At the DFT (r2SCAN) level, TiTaCo2 in P4/mmm shows a net spin moment of 0.71 μB per atom. Experimentally, GdPtBi (F-43m) has a saturation moment per atom of 2.167 μB (single crystal, in a saturating field, 1.4 K, high-field magnetisation). At the r2SCAN+rVV10 level, half-Heusler GdPtBi shows a net spin moment of 0.00 μB per atom. According to r2SCAN+U, Ni1 O9 Pu2 Rb3 in P-3m1, #164 has a net spin moment of 0.33 μB per atom. According to DFT (r2SCAN), Co2 P2 U1 in P4/nmm, #129 has a net spin moment of 0.00 μB per atom. At the r2SCAN+rVV10 level, NaAgNpBr6 in P-31c shows a net spin moment of 0.33 μB per atom. At the DFT (r2SCAN) level, Au1 Co1 Pd4 in Pmmm, #47 shows a net spin moment of 0.51 μB per atom. At the DFT (r2SCAN) level, Li2 Mo1 O6 Pa1 in P-1, #2 shows a net spin moment of 0.10 μB per atom. According to r2SCAN+rVV10, As2 Eu4 O1 in I4/mmm, #139 has a net spin moment of 4.00 μB per atom. At the DFT (r2SCAN) level, Li6AgBr8 in Fm-3m shows a net spin moment of 0.07 μB per atom. At the r2SCAN+U level, Ba1 F8 Na2 W1 in P-1, #2 shows a net spin moment of 0.00 μB per atom. At the DFT (r2SCAN) level, NbMn3 in R-3m shows a net spin moment of 0.00 μB per atom. According to DFT (r2SCAN), Mn12 Nb1 in I-4m2, #119 has a net spin moment of 0.00 μB per atom. At the r2SCAN+U level, Ca1 Co1 O4 Sn1 in Imma, #74 shows a net spin moment of 0.00 μB per atom. At the DFT (r2SCAN) level, RuNb3(PO4)6 in R3 shows a net spin moment of 0.03 μB per atom. According to DFT (r2SCAN), GdPt2Ge2 in P4/nmm has a net spin moment of 0.00 μB per atom. According to r2SCAN+U, Ca1 O5 V2 in Cmcm, #63 has a net spin moment of 0.00 μB per atom. According to r2SCAN+rVV10, Ca8SnBi5 in I-4 has a net spin moment of 0.00 μB per atom. At the DFT (r2SCAN) level, Mn1 Se8 Zr4 in C2/m, #12 shows a net spin moment of 0.00 μB per atom. According to r2SCAN+rVV10, C36H42Cr in C2 has a net spin moment of 0.03 μB per atom. At the r2SCAN+rVV10 level, Sb2 Sn1 Y4 in I-42d, #122 shows a net spin moment of 0.28 μB per atom. At the DFT (r2SCAN) level, Ti2Zn3 in P4/m shows a net spin moment of 0.00 μB per atom. At the DFT (r2SCAN) level, Cu5 Mn1 Sc6 in Immm, #71 shows a net spin moment of 0.00 μB per atom. At the DFT (r2SCAN) level, Am1 F6 Fr2 in P-3m1, #164 shows a net spin moment of 0.56 μB per atom. At the DFT (r2SCAN) level, Cu2 F5 Na2 in C2/m, #12 shows a net spin moment of 0.00 μB per atom.